DFT results

triclinic Ba$_{7}$Sr$_{8}$TaO$_{4}$(O$_{2}$)$_{14}$ (No. 1) by r²SCAN => computed band-gap energy 0.35 eV
trigonal KAg$_{2}$SbS$_{4}$ (No. 154) by DD-RSH-CAM with spin-orbit coupling => computed band-gap energy 2.31 eV
cubic RbAlO$_{2}$ (No. 227) by r2SCAN+rVV10 => shear elastic modulus 47 GPa, Young's modulus of elasticity 122 GPa
Th3P4-type Nd$_{3}$Te$_{4}$ by r²SCAN => volume 31.2 Å^3/atom [lab value: volume 29.95 Å³/atom (diffraction)]
Mg4CdTe5 (I-4) by DD-RSH-CAM with spin-orbit coupling => computed band-gap energy 3.23 eV
Pr3Th5As8 (R-3m) by r²SCAN => volume 27.5 Å^3/atom
cubic TiV$_{2}$O$_{7}$ (No. 205), scandium dopant on a titanium site by r2SCAN, against HSE06's band edges => donor CTL below the CB minimum 2.54 eV, acceptor ionisation energy (E$_{A}$ − E$_{V}$) 0.89 eV, deepest defect energy level (above the VBM or below the CBM, whichever is closer) 0.89 eV, defect-related photoluminescence (PL) peak energy 2.13 eV, classical capture barrier height in the configuration coordinate diagram 1.46 eV
orthorhombic ZrRhCu$_{2}$ (No. 59) by r²SCAN => calculated density 9.19 g/cm³, signed distance to the hull of all other phases (positive above) 9 meV/atom, E$_{coh}$ 5.16 eV atom⁻¹, Fermi-level density of states 0.46 per eV per atom